First-principles data

Formula; Symmetry; Case; Method; Computed bandgap [eV]; expt.
PbSi₂Ge₃; P3m1; (112̄0) slab, thickness t = 6.2 Å; DFT-PBEsol; 0.00; -
CrSn₂; -; thin (0001)-oriented layer, ~10 Å thick, outermost Cr replaced by Mo; DFT-PBEsol; 0.00; -
Cs₂PtI₆ (cesium hexaiodoplatinate(IV)); Fm3̄m; -; HSE06@PBE; 1.13; band gap 1.3 eV (powder, experimental gap)
RuIr; -; (110) film, about 8 Å thick ({100} on the underlying cubic axes); DFT-PBE; 0.00; -